Calculated properties

When In2O3 [Pbca] (+1.5% shear strain between [100] and [001]) is calculated with PBE0, the theoretical lowest direct bandgap is 3.349 eV. When unstrained In2O3 (cubic, Ia-3) is measured, the band gap is 2.8 eV (direct). We ran HSE06@PBE on hexagonal boron nitride (ε_biax = -2% in the (0001) plane) and found that its theoretical E_gap is 5.0 eV. In experiments on unstrained BN (hexagonal, P63/mmc), the band gap is 6.4 eV (approximate). We ran MACE-MPA-0 (machine-learned potential) on PdAuSn6Bi2 [C2] and found that its heat of formation is -0.1 eV/atom. We ran PET-OMat-S+D3(BJ) (machine-learned potential) on trigonal ScInGa2O6 [P3m1, No. 156] (ε_biax = +1% in the (0001) plane, all other strains zero) and found that its elastic strain energy is 3.093 meV atom⁻¹ and its average in-plane stress (tensile positive) is 4.117 GPa. We ran PBE on trigonal ordered CuGa0.5Al0.5O2 [P-3m1, No. 164] and found that its heat of formation is -1.7 eV/atom. When RuCoAl2 [P4/mmm] (+2% uniaxial strain along [110]) is calculated with PBE, the density of states N(E) averaged over approximately EF ± 0.2 eV is 0.568 states/eV per atom and the ⟨vF⟩ is 4.197 10⁵ m/s. When TaMoS3Se [P3m1] (-2% uniaxial strain along [1-100]) is calculated with rev-vdW-DF2, the lattice constant a is 3.233 Å, the c lattice constant is 12.47 Å, the ρ is 6.564 g/cm3, the average nearest-neighbor distance is 2.449 Å, the shortest bond length from Ta to its first coordination sphere is 2.435 Å and the longest Ta–X distance (X = first-shell neighbor) is 2.588 Å. We ran BLYP+D3 on a nanosheet of antimony sulfide (Sb2S3) (biaxial in-plane strain ε = -1%) and found that its ionization potential is 5.9 eV. When AuAl2 [Fm-3m] (on the lattice of AuIn2) is calculated with PBEsol, the K0 is 14 GPa. When Au2Ag3In5Sn2 [Cm] is calculated with revPBE (remark: doubtful: it includes the strain energy of another functional's geometry), the heat of formation is 0.0 eV/atom. We ran SevenNet-0 (machine-learned potential) on trigonal In6AsSb5 [P3m1, No. 156] and found that its K0 is 38 GPa. We ran r²SCAN+rVV10 on M'-yttrium tantalate (relaxed from the Pc structure) and found that its theoretical lowest direct bandgap is 4.897 eV. Experiment gives YTaO4 (C2/c) an optical gap of 5.0 eV (single crystal, absorption edge from Tauc plots of polarized transmittance). We ran PBEsol on B3 aluminum arsenide (at a pressure of 1 GPa) (remark: without LO-TO splitting) and found that its top zone-centre optical mode is 359 cm-1. Experiment gives AlAs (zinc blende, F-43m) at ambient pressure a highest zone-centre phonon of 363 cm⁻¹ (Raman). When orthorhombic Cs2PbSnI6 [Pmc21, No. 26] (ε_biax = +1.5% in the (001) plane) is calculated with PW91, the theoretical E_gap is 2.1 eV. In the lab, CsPb0.5Sn0.5I3 (alloy, Pnma) shows a band gap of 1.34 eV (film, optical absorption). We ran PBEsol on tetragonal ordered Mg0.5Zn0.25Cd0.25O [P-4m2, No. 115] (ε_[110] = -1%, uniaxial) and found that its average strain perpendicular to the loading direction is 0.440 %. When orthorhombic Rb6Cl5Br [Cmmm, No. 65] is calculated with PBE, the theoretical lowest direct bandgap is 4.585 eV. We ran PBEsol on cubic CABB (Cs2AgBiBr6) [Fm-3m, No. 225] and found that its electron band mass is 0.28 m_0. We ran PBE+U on EuNdCuS3 [Pnma] and found that its heat of formation is -1.9 eV/atom. When a nanosheet of InSbSeTe2 is calculated with r2SCAN (remark: doubtful), the E_vac − E_CBM is 4.3 eV. When cubic titania [Fm-3m, No. 225] is calculated with revPBE, the theoretical lowest direct bandgap is 1.779 eV. In the lab, TiO2 (anatase, I41/amd) shows a smallest direct gap of 3.98 eV (experiment quoted from earlier work). When monoclinic ordered W0.25Mo0.75N [C2/m, No. 12] (ε_biax = -0.75% in the (001) plane) is calculated with PET-OMAD-S (machine-learned potential), the elastic strain energy is 2.339 meV atom⁻¹ and the average in-plane stress (tensile positive) is -5.241 GPa. When monoclinic Ni3Ag2CuSn2 [Pm, No. 6] (ε_biax = +1.5% in the (010) plane) is calculated with MACE-MPA-0 (machine-learned potential), the volume is 15 A^3/atom. When CoFe2 [Cmmm] (on the lattice of CoAl2) is calculated with LDA, the theoretical E_gap is 0.0 eV. When trigonal PbGe3 [P3m1, No. 156] is calculated with PBE+D3(BJ), the elastic-constant Debye temperature TD is 219.9 K. We ran HSE06@PBE on InGa3Se4 [P3m1] and found that its theoretical E_gap is 1.2 eV. We ran r2SCAN on orthorhombic TaVN2 [Imm2, No. 44] and found that its heat of formation is -1.3 eV/atom. When hexagonal MoCrC2 [P63/mmc, No. 194] (ε_biax = -3% in the (0001) plane, all other strains zero) is calculated with PET-OMat-S (machine-learned potential), the elastic strain energy is 42.28 meV atom⁻¹ and the average in-plane stress (tensile positive) is -25.61 GPa. We ran HSE06+D3(BJ) on a nanosheet of bismuth(III) telluride (Bi2Te3) and found that its theoretical E_gap is 1.6 eV. We ran PBE on tetragonal ordered KTa0.5Nb0.5O3 [P4mm, No. 99] (ε_biax = +2% in the (001) plane, all other strains zero) (remark: doubtful) and found that its hole effective mass (harmonic mean over directions) is 1.587 m_0 and its elastic strain energy is 13.31 meV atom⁻¹. We ran PBE on cubic Fe7Ru [Im-3m, No. 229] and found that its density of states N(E) averaged over approximately EF ± 0.2 eV is 1.010 states/eV per atom, its degree of spin polarisation around EF is 42.03 % and its maximum local spin moment is 2.384 Bohr magnetons. When monoclinic Ge2OF2 [C2/m, No. 12] (ε_biax = -0.5% in the (001) plane) is calculated with r²SCAN+rVV10, the elastic strain energy is 0.298 meV atom⁻¹ and the average in-plane stress (tensile positive) is -0.175 GPa. We ran PET-OMat-S (machine-learned potential) on rhombohedral TiTaC2 [R-3m, No. 166] (ε_[0001] = +2%, uniaxial) and found that its elastic strain energy is 4.951 meV atom⁻¹ and its uniaxial stress (tension positive) is 7.575 GPa.